Computed values

When tetragonal Mo2IrSi3 [P4/mmm, #123] is calculated with r2SCAN-L, the D(E) averaged from about 0.2 eV below to about 0.2 eV above E_F is 0.629 states/eV per atom.
Experimentally, unstrained AgGaO2 (Pna21) has a volume of 13.59 Å³/atom (293 K, diffraction). We ran r2SCAN on tetragonal AgGaO2 [I-42d, #122] (+2.4% uniaxial strain along [110]) and found that its cell volume per atom is 13.5 Å³/atom.
When rhombohedral GaIn4As3P2 [R3m, #160] (at 2 GPa) is calculated with GFN1-xTB (tight binding) (remark: without LO-TO splitting), the highest phonon wavenumber at q = 0 (without LO–TO splitting) is 361 1/cm.
When tetragonal Sr2Ir2GaSn [P4mm, #99] is calculated with LDA, the D(E) averaged from about 0.2 eV below to about 0.2 eV above E_F is 0.552 states/eV per atom.
When RbBiIn2I6 [R3] is calculated with PBEsol, the E_f is -0.80 eV atom⁻¹.
We ran r2SCAN on orthorhombic Mo4Pt3Cu [Cmm2, #35] (on the lattice of Mo4Pt3Ag) and found that its intrinsic resistivity at 300 K is 38.5 uOhm cm.
When orthorhombic AuPd2Al4 [Cmmm, #65] is calculated with HSE06 (remark: doubtful: it includes the strain energy of another functional's geometry), the E_f is -0.73 eV atom⁻¹.
When cubic Sr2AuAs [Fm-3m, #225] is calculated with PET-MAD-S 1.6 (machine-learned potential), the lattice thermal conductivity (κ_xx + κ_yy + κ_zz)/3 at room temperature is 1.105 W/mK and the lattice thermal conductivity (κ_xx + κ_yy + κ_zz)/3 at room temperature with one isotope per element is 1.105 W/mK.
We ran LDA+SOC on rhombohedral PbMoF6 [R-3, #148] and found that its computed energy gap is 0.00 eV.
We ran BLYP on cubic RuPdP [F-43m, #216] and found that its E_f is -0.33 eV atom⁻¹.
When AuSn (P63/mmc) is measured, the formation enthalpy is -30.1 kJ/mol (NiAs type, 298 K). When delta-AuSn [P63/mmc] is calculated with PBEsol, the E_f is -0.21 eV atom⁻¹.
We ran r2SCAN on rhombohedral Ba3SrSi8 [R32, #155] and found that its cell volume per atom is 24.9 Å³/atom.
We ran TASK on Ba2Rh2Zn [R-3m] (-1.6% biaxial strain in the (0001) plane) and found that its D(E) averaged from about 0.2 eV below to about 0.2 eV above E_F is 0.533 states/eV per atom.
We ran LDA on zinc-blende BeSe [F-43m] and found that its G_VRH is 56.16 GPa, its E_Hill is 137.7 GPa, its elastic stiffness coefficient c11 is 137.4 GPa, its elastic stiffness coefficient c12 is 56.96 GPa, its elastic stiffness coefficient c44 is 70.22 GPa and its ω_max(Γ) of the simulation cell is 620.3 1/cm.
We ran PET-MAD-S 1.6 (machine-learned potential) on In7P6As [R3m] and found that its cell volume per atom is 26.1 Å³/atom.
When tetragonal CsNaOsO4 [I-4, #82] (-1.5% biaxial strain in the (100) plane, other dimensions held) is calculated with PBEsol (remark: without LO-TO splitting), the highest phonon wavenumber at q = 0 (without LO–TO splitting) is 889 1/cm.